DFT results

compound; symmetry; theory; result; expt.
Li3Ba2SrBi3; P63/mcm; HSE06; calculated minimum vertical gap between the valence and conduction bands 1.21 eV; -
silver antimonate; F-43m, No. 216; r²SCANh; "calculated minimum vertical gap between the valence and conduction bands 1.84 eV; density 6.85 g/cc; formation energy ΔE_cp relative to the most competing phases -65 meV/atom"; AgSbO3 (Fd-3m): band gap 2.3 eV (powder, spectroscopic ellipsometry)